Simulation summary

With DFT-PBEsol, we obtain for Zr3TiO8 (C222) an average nearest-neighbor distance around Zr (CN = 6) of 2.086 Å.
With DFT-PBEsol, we obtain for RuLaSi₃ (I4mm) a theoretical density of 6.082 g/cm^3, an average distance from each atom to its closest neighbor of 2.503 Å, a unit-cell parameter a of 4.225 Å, a c lattice constant of 9.919 Å and an average nearest-neighbor distance at the 5-coordinate Ru site of 2.358 Å. Measurements on it find a = 4.26, c = 9.938 Å (tetragonal BaNiSn3 type, powder X-ray diffraction).
Calculations on NaNSiO (R3m) with DFT-PBEsol yield an E_form of -0.58 eV atom⁻¹.
With HSE06@PBE, we obtain for half-Heusler LiZnAs (F-43m) (at 12 GPa) a calculated band-gap energy of 1.44 eV. Experimentally, LiZnAs (F-43m) at ambient pressure has a band gap of 1.51 eV (300 K, optical absorption edge).
Calculations on bcc vanadium metal (+1.5% [001] uniaxial strain, lateral dimensions fixed) with DFT-PBEsol (remark: doubtful) yield a dimensionless electron–phonon coupling λel-ph of 1.586. When unstrained V (Im-3m) is measured, the electron–phonon coupling constant is 0.6 (empirical, from tunnelling or Tc measurements).
With DFT-PBEsol, we obtain for rhombohedral YOF (R-3m) a direction-averaged hole mass mh (harmonic mean) of 2.666 m₀.
With DFT-PBEsol, we obtain for beta-cristobalite silicon(IV) oxide (I4̄2d) (+1.5% biaxial strain parallel to (001)) a volume per atom of 15.5 Å³/atom. When unstrained SiO2 (P3221) is measured, the volume is 13.03 Å³/atom (diffraction).
With DFT (LDA), we obtain for trilithium antimonide (Fm3̄m) (+1.6% biaxial strain parallel to (001)) a direction-averaged hole mass mh (harmonic mean) of 0.274 m₀, a strain-induced change in total energy of 1.247 meV per atom and an average in-plane normal stress (+ tensile, − compressive) of 0.766 GPa.